{"compound": "Cd3ZnSe3Te", "space_group": "Cm", "system": "under uniaxial strain of +1.5% in the [100] direction, other dimensions fixed", "method": "PBEsol", "remark": "without LO-TO splitting", "maximum zone-center phonon frequency (no LO-TO splitting) [cm-1]": 189}
{"compound": "ScAlN2", "space_group": "Pmmn", "system": "+3% uniaxial strain along [100]", "method": "AM05", "volume per atom [Å³/atom]": 10}
{"compound": "La2CoRh2Ni", "space_group": "C2/m", "system": "+0.8% strain applied along the [010] axis", "method": "r²SCAN+SOC", "DOS near EF (about ±0.2 eV) [states/eV per atom]": 0.721}
{"compound": "CaPbO2S", "space_group": "P4mm", "method": "MACE-MPA-0 (machine-learned potential)", "C44 [GPa]": 16.53, "Voigt-Reuss-Hill Poisson ratio ν_VRH": 0.289, "polycrystalline longitudinal sound velocity [km s⁻¹]": 4.120, "polycrystalline shear wave velocity [km s⁻¹]": 2.243, "Debye temperature ΘD from the average sound velocity [K]": 276.3}
{"compound": "La2PdPt", "space_group": "Amm2", "system": "on the lattice of La2PdCu", "method": "PBEsol", "DOS near EF (about ±0.2 eV) [states/eV per atom]": 0.722, "average Fermi velocity [10⁵ m/s]": 5.106, "isotropically averaged Drude plasma energy [eV]": 4.952, "bulk resistivity × MFP, directional mean [10⁻¹⁶ Ω m²]": 11.89}
{"compound": "GaAl3N3As", "space_group": "Cm", "system": "external pressure of 8 GPa", "method": "r2SCAN", "longest center-to-vertex distance in the N coordination polyhedron [Å]": 2.077, "ΔV/V0 [%]": -5.121}
{"compound": "RbNaPdC2", "space_group": "P3m1", "method": "PBEsol", "remark": "doubtful", "direction-averaged hole mass mh (harmonic mean) [m_e]": 0.751}
{"compound": "LiPd5As", "space_group": "P4/mmm", "method": "OFR2", "volume per atom [Å³/atom]": 15}
{"compound": "BaMg2O3", "space_group": "Immm", "method": "PET-OMAD-S (machine-learned potential)", "Voigt–Reuss–Hill shear modulus [GPa]": 64.92, "aggregate Young's modulus Y (VRH) [GPa]": 163.2, "Voigt-Reuss-Hill Poisson ratio ν_VRH": 0.257, "polycrystalline longitudinal sound velocity [km s⁻¹]": 6.360, "polycrystalline shear wave velocity [km s⁻¹]": 3.637, "Debye temperature ΘD from the average sound velocity [K]": 509.2}
{"compound": "Y2AlInO6", "space_group": "P21/c", "system": "lattice parameters set to Sc2AlInO6 values", "method": "r2SCAN", "average nearest-neighbor distance ⟨dNN⟩ [Å]": 1.943, "average Y-site bond length (6 nearest neighbors) [Å]": 2.283}
{"compound": "TaRu3Ga2", "space_group": "P4/mmm", "method": "r²SCAN+SOC", "E_form [eV/atom]": -0.5}
{"compound": "trigonal barium disilicide", "space_group": "P-3m1", "method": "MACE-MPA-0 (machine-learned potential)", "remark": "without LO-TO splitting", "maximum zone-center phonon frequency (no LO-TO splitting) [cm-1]": 346, "experiment": "BaSi2 (orthorhombic, Pnma): highest zone-centre phonon = 486 cm⁻¹ (film, Raman microscopy)"}
{"compound": "Rb3NaH4Po4", "space_group": "Imm2", "method": "HSE06", "remark": "doubtful", "calculated Eg [eV]": 0.5}
{"compound": "NaLiTeO4", "space_group": "I-4", "method": "SCAN0", "calculated Eg [eV]": 5.9}
{"compound": "CdTiSeO6", "space_group": "P312", "system": "lattice parameters set to CdTiTeO6 values", "method": "HSE06", "lowest Γ-point phonon frequency excluding acoustic modes (imaginary reported as negative) [cm-1]": 82.11}
{"compound": "Hg2MgZn3S6", "space_group": "Cm", "system": "under +4.5% shear between [001] and [010]", "method": "PET-OMat-S (machine-learned potential)", "ΔE vs. the undeformed cell [meV atom⁻¹]": 3.091, "τ [GPa]": 0.961}